Formula  Space group  experiment  Method  Calculated energy band gap [eV]
TcLi₃O₅  P1̄, triclinic  -  hybrid DFT (HSE06)  2.76
gamma-Zn3(PO4)2  P21/c  -  hybrid DFT (HSE06)  5.65
Ga₂Au₃CsSb₂  P4̄m2, tetragonal  -  r2SCAN+rVV10  0.00
YTl₂NaCl₆  I4/m, tetragonal  -  hybrid DFT (HSE06)  5.06
ZrBr  R3̄m, rhombohedral  -  rev-vdW-DF2  0.00
PbGeS2  P21/m  -  vdW-DF3-opt2  0.57
KYS2  R-3m  KYS2 (R-3m): band gap = 4.01 eV (doped, band edge in photoluminescence excitation)  hybrid DFT (HSE06)  3.32
AgPt  Fd3̄m, cubic  -  DFT (r2SCAN)  0.00
ZnBi₂O₆  P3̄1m, trigonal  ZnBi2O6 (P42/mnm): band gap = 1.8 eV (approximate, n-type conductor)  hybrid DFT (HSE06)  1.14
In₂LiS₃I  Cm, monoclinic  -  hybrid DFT (HSE06)  2.28
BiCuYb  P6₃mc, hexagonal  -  r2SCAN+rVV10  0.00
β-Ga₂Se₃  Cc, monoclinic  band gap = 1.98 eV (β, 300 K, indirect, optical absorption)  HSE06+D3  2.19